{"formula": "B4P2AsSb", "sg": "No. 115", "case": "neutral As vacancy, 32-site supercell, all Δμ = 0 relative to the elemental phases", "xc": "vdW-DF2", "formation energy [eV]": 4.4}
{"formula": "Zr2AuZn", "sg": "P4/mmm", "xc": "r²SCAN+SOC", "heat of formation [eV per atom]": -0.4}
{"formula": "TiWO3 (100)", "sg": "No. 12", "case": "slab thickness = 10.4 Å", "xc": "DFT (r2SCAN)", "E_vac − E_F [eV]": 4.0}
{"formula": "KZnP", "sg": "P63/mmc", "case": "(11-20) surface, 6.1 Å film", "xc": "rVV10", "EA [eV]": 3.3}
{"formula": "NiTaO4 (110)", "sg": "No. 109", "case": "slab thickness = 7.0 Å", "xc": "N12-SX", "theoretical bandgap [eV]": 2.2}
{"formula": "Mo3ReS4Se4", "sg": "No. 156", "xc": "rVV10", "electronic DOS in a window of about ±0.4 eV centered on the Fermi energy [states/eV per atom]": 0.361}
{"formula": "MgCdTe2 (11-20)", "sg": "No. 160", "case": "slab thickness = 11.4 Å", "xc": "DFT (LDA)", "remark": "doubtful: it includes the strain energy of another functional's geometry", "E_surf [J/m2]": 0.4}
{"formula": "Sc3Ir2Co", "sg": "No. 164", "xc": "SOGGA", "remark": "doubtful: it includes the strain energy of another functional's geometry", "heat of formation [eV per atom]": -0.8}
{"formula": "Ca3Pt2In3 (10-10)", "sg": "No. 189", "case": "slab thickness = 12.7 Å", "xc": "vdW-DF-cx", "remark": "doubtful: it includes the strain energy of another functional's geometry", "E_surf [J/m2]": 1.1}
{"formula": "Al5PAsSb3", "sg": "No. 44", "xc": "PET-MAD-S 1.6 (machine-learned potential)", "Hill shear modulus [GPa]": 34.14, "E_VRH [GPa]": 85.78, "ν_H": 0.256, "empirically predicted hardness H_V [GPa]": 5.156, "longitudinal acoustic velocity (polycrystalline average) [km s⁻¹]": 5.207, "aggregate shear-wave velocity V_S [km s⁻¹]": 2.981}
{"formula": "B4PAs2Sb", "sg": "Pmm2", "case": "S substituting for P, 1 in 8", "xc": "hybrid DFT (HSE06)", "substitution energy [eV]": 2.3}
{"formula": "CsRb2Mg12As9", "sg": "No. 65", "xc": "DFT (r2SCAN)", "heat of formation [eV per atom]": -0.8}
{"formula": "CuAg3Hg2Sn2Te8", "sg": "No. 5", "xc": "PET-MAD-S 1.6 (machine-learned potential)", "heat of formation [eV per atom]": -0.2}
{"formula": "Nb3VN4 (11-20)", "sg": "No. 156", "case": "slab thickness = 6.2 Å", "xc": "hybrid DFT (HSE06)", "theoretical bandgap [eV]": 0.5}
{"formula": "Au2Ni3Sn2", "sg": "No. 166", "xc": "MACE-MPA-0 (machine-learned potential)", "stiffness matrix element C44 [GPa]": 20.50, "ν_H": 0.390, "longitudinal acoustic velocity (polycrystalline average) [km s⁻¹]": 3.756, "aggregate shear-wave velocity V_S [km s⁻¹]": 1.597, "Debye temperature from elastic constants [K]": 212.1}
{"formula": "eulytite (Bi4Si3O12)", "case": "Hf incorporated on the Bi sublattice, substituted fraction x = 1/8", "lab value": "undoped Bi4Si3O12 (I-43d): optical gap 4.35 eV (single crystal, transmission cut-off wavelength)", "xc": "hybrid DFT (HSE06)", "theoretical largest energy gap near the Fermi level [eV]": 3.633, "theoretical HOMO-LUMO energy gap ΔE_HL [eV]": 0.000, "total spin magnetic moment of the cell [μ_B]": 1, "maximum site-projected spin moment [μ_B]": 0.060}